Calculated properties

α-MoB
functional: GGA-PBEsol
bulk modulus K: 329 GPa
lab value: bulk modulus 311 GPa (powder, angle-dispersive X-ray diffraction in a diamond anvil cell)

ordered Al$_{0.5}$In$_{0.5}$S (R$\bar{3}$m, No. 166), on the lattice of ScInS2
functional: r2SCAN meta-GGA
bulk modulus K: 40 GPa

Pb$_3$SnTe$_4$ (Cmmm, No. 65)
functional: GFN1-xTB (tight binding)
bulk modulus K: 100 GPa

Li$_7$Au$_2$ (P$\bar{3}$1m, No. 162)
functional: GGA-PBEsol
bulk modulus K: 30 GPa